MACE-MPA-0 (machine-learned potential) run on gallium(III) phosphide (GaP) (R-3m, no. 166), (0001)-plane biaxial strain: +3.6% finished: strain energy E_s = 25.62 meV/atom, mean in-plane stress (negative in compression) = 4.884 GPa
PBEsol run on BiScAl2O6 (I-42m), at 16 GPa finished: a = 5.059 Å, unit cell dimension c = 7.354 Å, ρ = 7.128 g/cm³, average nearest-neighbour interatomic distance = 1.930 Å, min. Al–1NN distance = 1.838 Å, longest Al bond length in the first coordination shell = 1.858 Å
LDA run on TiNiGa (P-62m, no. 189) finished: N(E) within ~0.2 eV of E_F = 0.612 states/eV per atom
PBEsol run on rhodium monotelluride (RhTe) (Fm-3m, no. 225) finished: bulk modulus B = 139 GPa
revPBE run on ZrCrN2 (P4/mmm, no. 123) finished: magnetic moment = 0.72 μB/atom
PBE+D3(BJ) run on nevskite (bismuth monoselenide), (0001) plane strained biaxially by +1.5%, remaining dimensions unchanged finished: average nearest-neighbour interatomic distance = 2.950 Å, min. Se–1NN distance = 2.886 Å, longest Se bond length in the first coordination shell = 3.111 Å
PBEsol run on B1 indium(III) nitride, [110]–[001] shear strain: +0.75% finished: average nearest-neighbour interatomic distance = 2.320 Å, min. N–1NN distance = 2.320 Å, longest N bond length in the first coordination shell = 2.320 Å
PET-OMAD-S (machine-learned potential) run on PtAgIr3 (R3m, no. 160) finished: softest optical mode frequency at q = 0 (negative if unstable) = 52.05 1/cm
PBEsol run on CdHgSSe (P3m1, no. 156), (0001)-plane biaxial strain: -1% finished: atomic volume = 26.6 Å3/atom
HSE06 run on Pb4SnTe5 (R-3m, no. 166) finished: calculated E_gap = 0.87 eV; vs measured: Pb0.8Sn0.2Te (alloy, Fm-3m): band gap = 0.21 eV (300 K, p-type, near-surface region, from extrapolation of capacitance curve, electrolyte capacitance-voltage)
PBEsol run on tetragonal europium titanium oxide finished: atomic volume = 11.6 Å3/atom; vs measured: EuTiO3 (Pm-3m): volume = 11.91 Å³/atom (diffraction)
PBEsol run on ordered W0.75Mo0.25O3 (I4mm, no. 107), (100)-plane biaxial strain: -1.5% (remark: doubtful) finished: m_e* = 0.23 m_0
GFN1-xTB (tight binding) run on Ti5CN4 (I4/m, no. 87), (001)-plane biaxial strain: +1.6% finished: strain energy E_s = 6.191 meV/atom, mean in-plane stress (negative in compression) = 5.926 GPa
PET-MAD-S 1.6 (machine-learned potential) run on ordered Nb0.5Ta0.5Si (P4/mmm, no. 123) finished: shear modulus (VRH average) = 57.12 GPa, isotropic Young's modulus in the Voigt–Reuss–Hill (VRH) scheme = 152.3 GPa, elastic constant C11 = 232.6 GPa, elastic constant C12 = 184.7 GPa, elastic constant C13 = 38.74 GPa, elastic constant C33 = 379.2 GPa
r2SCAN+D3(BJ)-ATM run on tetragonal perovskite RbTaO3 (P4mm) finished: m_e* = 0.44 m_0
EAM (force field) run on CuAu-type NiPt (remark: without LO-TO splitting) finished: top zone-centre optical mode = 245 1/cm